First-principles data

compound; space group; system; method; remark; result; expt.
Mg2LaTaO6; P21/c; -; DFT (PBEsol); -; E_form -2.93 eV per atom; -
Ru3Rh2Pt; P3m1; -; DFT (PBEsol); -; "in-plane ρλ product 3.994 10⁻¹⁶ Ω m²; product of resistivity and electron mean free path along the c direction 9.007 10⁻¹⁶ Ω m²; VRH Poisson's ratio 0.265; polycrystalline longitudinal elastic wave velocity vl 6.218 km s⁻¹; polycrystalline shear wave velocity 3.514 km s⁻¹; Debye temperature from elastic constants 486.5 K"; -
InAsO₄; Cmcm; -; DFT-LDA; -; "polycrystalline shear wave velocity 2.729 km s⁻¹; Debye temperature from elastic constants 388.6 K"; -
CsTlTeSe4; Cm; -; DFT (r2SCAN); doubtful; "mean high-frequency relative permittivity 8.198; orientationally averaged refractive index in the long-wavelength limit 2.863"; -
Na2Ga2OSe3; C2; -; HISS; -; bulk modulus 39 GPa; -
RuSn₄P₄; P1; -; MACE-MPA-0 (machine-learned potential); -; bulk modulus 79 GPa; -
MgCdHg₄Te₆; P3m1; -; DFT (PBEsol); -; E_form -0.29 eV per atom; -
CuCNS; P6₃mc; (101̄0)-plane biaxial strain: -0.5%; DFT (r2SCAN); -; volume 16.9 Å³ per atom; unstrained CuCNS (Pbca): volume = 16.53 Å³/atom (diffraction)
Sc₂Ga₃N₅; Imm2; -; r²SCAN0; -; theoretical smallest direct gap 4.673 eV; -
Zn₄SeS₂Te; Pmm2; -; rVV10; doubtful; directional harmonic mean hole mass ⟨1/mh*⟩⁻¹ 0.335 mₑ; -
1T-TiTe₂; -; +1.5% [11̄00] uniaxial strain; DFT-LDA; -; "DOS near EF (about ±0.2 eV) 0.519 states/eV per atom; average Fermi velocity 3.822 10⁵ m/s; strain energy Es 1.366 meV atom⁻¹; σ_uniaxial (tensile > 0) 1.146 GPa"; -
B-V2O5; C2/c; -; hybrid DFT (HSE06); -; ω_max(Γ) of the simulation cell 1023 cm^-1; -
Zn₃In₂Se₆; R3; -; DFT (r2SCAN); -; average electron effective mass 0.14 mₑ; -
Mg₃ZnTe₄; P4̄3m; (111)-plane biaxial strain: +4.5%; DFT (PBEsol); -; "lowest Γ-point phonon frequency excluding acoustic modes (imaginary reported as negative) 55.87 cm^-1; mean high-frequency relative permittivity 6.459; orientationally averaged refractive index in the long-wavelength limit 2.542"; -
Hf₄S₅Te₃; Pm; -; HSE06+D3(BJ); -; E_form -1.53 eV per atom; -
NaLi₂V₃O₆; Cm; cell parameters taken from NaLi₂Nb₃O₆; LDA+U; -; theoretical smallest direct gap 0.181 eV; -
SiGe; R3̄m; -; DFT (r2SCAN); -; volume 21.4 Å³ per atom; -
Cd5Se3Te2; Imm2; -0.8% biaxial strain in the (010) plane; PET-OMAD-S+D3(BJ) (machine-learned potential); without LO-TO splitting; ω_max(Γ) 202 cm^-1; -
LaTi₂Ga₂; I4/mmm; -; PBEsol+DMFT; -; "largest screened d-shell local moment in the paramagnetic phase 0.544 μB; largest unscreened (instantaneous) d-shell local moment 1.714 μB; quasiparticle mass renormalisation 1.434"; -
KInO₂; Pna2₁; -; TM; -; E_form -1.59 eV per atom; -
SrPtGe3; I4mm; -; DFT (r2SCAN); -; "phonon-limited basal-plane resistivity at 300 K 19.50 micro-ohm cm; c-axis ρe-ph at 300 K 27.64 micro-ohm cm; λep 0.440; average distance an electron travels between collisions at 300 K 8.537 nm"; -
Cd₆Te₃S₂Se; Cm; -; SevenNet-0 (machine-learned potential); -; "Hill-averaged shear modulus GH 10.21 GPa; modulus of elasticity (Hill average) 28.08 GPa; ω_max(Γ) of the simulation cell 220.8 cm^-1; ΔH_mix relative to Cd₆S₅Se (P31m) and Cd₆Te₅Se (P31m) 13.51 meV atom⁻¹; VRH Poisson's ratio 0.375; polycrystalline longitudinal elastic wave velocity vl 3.122 km s⁻¹"; -
Mg₄AsPN₆; Cm; -; PET-OMat-S+D3(BJ) (machine-learned potential); -; bulk modulus 144 GPa; -
Cs₃Bi₃SeS₅; Cm; -; DFT (PBEsol); doubtful; εs 34.6; -